formula  symmetry  case  theory  remark  result  experiment
In5P2As3  R3m  (11-20) facet, 6.5 Å thick film  PBE+D3(BJ)  -  electron affinity 4.28 eV  -
sphalerite (ZnS)  -  (110) facet, 5.8 Å thick film  GGA-PBE  -  ionization energy 6.03 eV  ionisation energy 7.5 eV ((110) face, photoemission)
Ga2BiSe4  P4/nnc  neutral Bi vacancy, 28-atom cell, from the pure elements  optB86b-vdW  doubtful: it includes the strain energy of another functional's geometry  formation energy 2.52 eV  -
TaMoS2Se2  P-6m2  As_S center, 1 of 8 replaced  rev-vdW-DF2  doubtful: it includes the strain energy of another functional's geometry  substitution energy 2.45 eV  -